First-principles data

crystal  space group  case  theory  result  expt.
ilmenite-type MgGeO3  R-3  -  AFQMC on the volume (with the RPA's size correction)  volume from auxiliary-field quantum Monte Carlo 9.71 Å³/atom; relative change in cell volume on going from DFT to auxiliary-field QMC 0.1 %; AFQMC bulk modulus 188.7 GPa  volume 9.67 Å³/atom (diffraction), bulk modulus 180 GPa (single crystal, high-pressure single-crystal X-ray diffraction)
K2VO3  #63  -  r2SCAN+U  crystallographic density Dx 3.18 g/cc; formation energy ΔEcp relative to the most competing phases 3 meV/atom  -
Mn2Co2Al7  C2/m  -  r²SCAN  ΔEf -0.30 eV per atom  -
Ba2CuGe2O7  P-421m  -  r2SCAN+U  net magnetization 0.00 μ_B/atom  -
LaPt2GaSi  #129  (113) slab  r²SCAN  surface energy 1.30 J/m2  -
InGaAl2O6  C2/c  -  r²SCAN  net magnetization 0.00 μ_B/atom  -
B35 iron monogermanide  -  -  r²SCAN  crystallographic density Dx 7.27 g/cc; formation energy ΔEcp relative to the most competing phases 58 meV/atom; energy of cohesion 4.26 eV per atom; D(EF) 0.64 per eV per atom  -
Mn3Co4Ge6  #35  -  r²SCAN  calculated band gap Eg 0.00 eV  -